Calculated properties

## Bi$_3$O$_4$Cl (space group C2/c)
vdW-DF3-opt2 results
computed lowest direct bandgap: 2.35 eV

## Cs2ZnGe3S8 (space group P21/c)
RPBE results
remark: it relaxed far from the starting structure
computed lowest direct bandgap: 2.23 eV

## calcium iodide (space group P$\bar{3}$m1), geometry optimized at the r²SCAN+rVV10 level
G0W0@r²SCAN results
computed lowest direct bandgap: 6.67 eV

## CdDyCsSe$_3$ (space group Cmcm), geometry optimized at the r²SCAN+rVV10 level
DD-RSH-CAM results
remark: 4f levels left out
computed lowest direct bandgap: 3.79 eV
experiment: band gap = 2.57 eV (single crystal, (010) face)

## grossular garnet Al$_2$Ca$_3$Si$_3$O$_{12}$
MS2 results
computed lowest direct bandgap: 5.62 eV

## Na2ZnSn2S6 (space group Fdd2)
vdW-DF-cx results
computed lowest direct bandgap: 1.68 eV
experiment: band gap = 2.71 eV (orthorhombic)

## copper aluminum ditelluride (space group I$\bar{4}$2d)
DFT-HSE06 results
computed lowest direct bandgap: 2.22 eV
experiment: band gap = 2.06 eV (approximate)

## RuSe2 (space group Pa-3)
optB88-vdW results
computed lowest direct bandgap: 0.57 eV

## chromium(II) fluoride (space group P2$_1$/c)
PBE0 results
computed lowest direct bandgap: 4.79 eV

## LiF (space group Fm-3m)
HSE06+D3 results
computed lowest direct bandgap: 12.08 eV
experiment: band gap = 14.0 eV (rock-salt, approximate)

## orthorhombic strontium hafnate (space group Pnma)
B3LYP results
computed lowest direct bandgap: 6.15 eV
experiment: SrHfO3 (Pnma): band gap = 6.1 eV (film, spectroscopic ellipsometry)

## half-Heusler yttrium platinum antimonide, r2SCAN-optimized structure
r²SCAN0 results
computed lowest direct bandgap: 1.51 eV
experiment: band gap = 0.16 eV (high-temperature resistivity)

## FeO (space group Fm-3m), on the r2SCAN+U structure
B3LYP results
computed lowest direct bandgap: 2.98 eV

## 8H hexagonal perovskite Ta$_3$Ba$_4$LiO$_{12}$
HSE06+D3 results
computed lowest direct bandgap: 4.74 eV

## rhombohedral perovskite cesium germanium bromide, geometry optimized at the r²SCAN+rVV10 level
LC-ωPBE results
computed lowest direct bandgap: 5.70 eV

## manganese metasilicate clinopyroxene
r²SCAN0 results
computed lowest direct bandgap: 5.47 eV